Calculations on c-boron nitride with PBE0 yield a static dielectric constant of 6.7. Experimentally, BN (F-43m) has a static permittivity of 7.1 (cubic, 300 K, IR reflectivity).
Calculations on HoVO4 in I41/amd with PBE0 yield a bulk modulus B of 144 GPa. When it is measured, the bulk modulus is 143 GPa (powder, high-pressure X-ray diffraction in argon).
Calculations on CsCl-type LaAg in Pm-3m, no. 221 with PBE0 yield an isotropic shear modulus of 24.2 GPa, an E_iso of 63.2 GPa, a ν (polycrystalline) of 0.304, an elastic constant C11 of 84.5 GPa, an elastic constant C12 of 38.2 GPa and an elastic constant C13 of 38.2 GPa. As measured, it has a C11 of 60.3 GPa (270 K, elastic constant measurement) and a C12 of 43.2 GPa (270 K, elastic constant measurement).
With r²SCAN, we obtain for Ba2ZnWO6 in Fm-3m (remark: of the electrons alone, at long wavelengths) a refractive index of 2.13.